Formula	Space group	Case	Theory	Remark	Result	lab value
RbNaSi2H6	No. 8	-	r²SCAN	-	G-modulus 5 GPa; Young's modulus 14 GPa	-
KTlAg2Se2	No. 11	-	HSE06	-	computed minimum direct band gap 1.42 eV	-
lithium silicofluoride	No. 136	-	GGA-PBE	-	magnetization M 0.00 μ_B/atom	-
LiCdI3	No. 6	-	HSE06	-	computed minimum direct band gap 3.22 eV	-
MgTe2	P21/c	-	r²SCAN	-	atomic volume 29.9 Å3/atom	MgTe2 (Pa-3): volume = 28.89 Å³/atom (diffraction)
CmHBr2	P63/mmc	-	r2SCAN+rVV10	-	mass per unit volume 7.31 g/cc; formation energy with respect to competing phases -54 meV atom⁻¹; cohesive energy E_c 4.02 eV atom⁻¹	-
YFe3CoB4	No. 11	-	r²SCAN	-	mass per unit volume 6.70 g/cc; formation energy with respect to competing phases 135 meV atom⁻¹; cohesive energy E_c 5.60 eV atom⁻¹; electronic DOS g(E_F) 0.34 per eV per atom	-
W3Be	No. 223	-	GGA-PBE	-	E_form 0.13 eV atom⁻¹	-
BaSr4O5	No. 139	-	HSE06	-	computed minimum direct band gap 3.69 eV	-
U2TiO6	No. 68	-	r²SCAN	-	E_form -3.53 eV atom⁻¹	-
Ba2ClF3	No. 129	-	r²SCAN	-	magnetization M 0.00 μ_B/atom	-
Ni2H	No. 129	-	r²SCAN	-	mass per unit volume 8.52 g/cc; formation energy with respect to competing phases 29 meV atom⁻¹; cohesive energy E_c 3.86 eV atom⁻¹; electronic DOS g(E_F) 0.77 per eV per atom	-
Ca4VO5	No. 166	transition: Néel	r2SCAN+U fit to orders	-	Curie-Weiss temperature from energy mapping -1174 K; magnon bandwidth from energy mapping 102 meV; spin-wave velocity (total-energy mapping) 23.3 km/s	-
Sr2PdH4	No. 36	-	HSE06	-	computed minimum direct band gap 2.23 eV	-
Nb2Mn3Fe	No. 5	-	r²SCAN	-	E_form -0.01 eV atom⁻¹	-
Si4As2S11	No. 8	-	r²SCAN	-	E_form -0.55 eV atom⁻¹	-
Mn2O(CN2)	No. 5	-	r²SCAN	-	computed electronic band gap 1.90 eV	-
LaAl(BO3)2	No. 148	gap: HSE06, wavelength: 589, thickness: 500	r²SCAN	-	computed Kane energy parameter of the lowest vertical band-to-band transition 0.01 eV	-
Li5Ni2N3	No. 12	-	r²SCAN	-	atomic volume 12.2 Å3/atom	-
CsVF3	No. 194	-	r2SCAN+U	-	computed minimum direct band gap 3.14 eV	-
RbBrCl2	No. 66	-	r²SCAN	-	E_form -1.15 eV atom⁻¹	RbBrCl2 (phase not stated): formation enthalpy = -116.2 kcal/mol (298 K)
CsPSO6	No. 4	-	HSE06	-	computed electronic band gap 6.97 eV	-
Mg5Ag	No. 189	spin-unpolarized	r²SCAN	-	mass per unit volume 3.08 g/cc; cohesive energy E_c 1.97 eV atom⁻¹; electronic DOS g(E_F) 0.26 per eV per atom	-
trilithium hexafluoroferrate	No. 148	-	r2SCAN+rVV10	-	computed minimum direct band gap 2.72 eV	-
KNaPrTaO5	No. 129	-	r2SCAN+rVV10	4f levels left out	computed electronic band gap 3.81 eV	-
K2LiMnF6	No. 139	-	r2SCAN+U	-	E_form -3.05 eV atom⁻¹	-
MgMn2Ni2Ge2	No. 115	-	r²SCAN	-	atomic volume 14.3 Å3/atom	-
NiClF	No. 156	-	r2SCAN+U+rVV10	-	computed minimum direct band gap 3.61 eV	-
Co9Ni	R-3m	-	r²SCAN	-	max. atomic moment 1.96 μ_B; magnetization 1.86 T; magnitude of the spin polarisation of the Fermi-level density of states 64 %; FM stabilisation energy against the most favourable competing order 64 meV per magnetic atom	-
perovskite sodium trifluoromanganate	-	double counting: following, kelvin: 600	PBEsol+DMFT at 600 K, paramagnetic	-	computed energy gap of the paramagnetic state from dynamical mean-field theory 6.1 eV; maximum single-axis long-lived local moment of the paramagnetic phase from DMFT 4.9 μ_B; maximum DMFT instantaneous local moment √⟨m_z²⟩ 4.92 μ_B	-
RbBaTaS4	No. 62	-	HSEsol	-	atomic volume 28.9 Å3/atom	-
SiB5C	No. 12	-	GGA-PBE	-	computed electronic band gap 1.42 eV	-